First-principles data

formula, space group, system, method, remark, atomic volume [Å³ per atom], lab value
Pt3Mn4, R3, -, r²SCAN+rVV10, not the ground state, 15.0, -
tetragonal NbZnNO, "P4/nmm, No. 129", -, GGA-PBEsol, -, 10.7, -
A15 Nb3In, -, biaxially strained by -2% in the (001) plane, r²SCAN, -, 18.3, unstrained Nb3In (Pm-3n): volume = 18.64 Å³/atom (diffraction)
D019 Fe3Ga, -, biaxially strained by -1% in the (0001) plane, GGA-PBEsol, -, 11.4, unstrained Fe3Ga (Pm-3m): volume = 12.45 Å³/atom (diffraction)
Ga3Al5P7As, R3m, -, GFN1-xTB (tight binding), -, 21.8, -
C10H7Sb3, P-1, -, rVV10, -, 15.0, -
trigonal BaCuTeO6, "P-31c, No. 163", -, MACE-MPA-0 (machine-learned potential), -, 15.3, -
monoclinic Cd3Sn2Se2Te3, "C2/m, No. 12", biaxially strained by +0.75% in the (001) plane, GGA-PBEsol, -, 26.9, -
tetragonal KNbO3, "P4mm, No. 99", biaxially strained by +2% in the (110) plane, r²SCAN, -, 13.3, unstrained KNbO3 (P4mm): volume = 12.98 Å³/atom (diffraction)
V2Al, I4/mmm, -, SOGGA, -, 13.8, -
PbFCl-type BaFBr, -, -, PET-OMAD-S+D3(BJ) (machine-learned potential), -, 23.8, volume = 25.20 Å³/atom (diffraction)
monoclinic In5BP4Sb2, "Pm, No. 6", -, BEEF-vdW, -, 26.8, -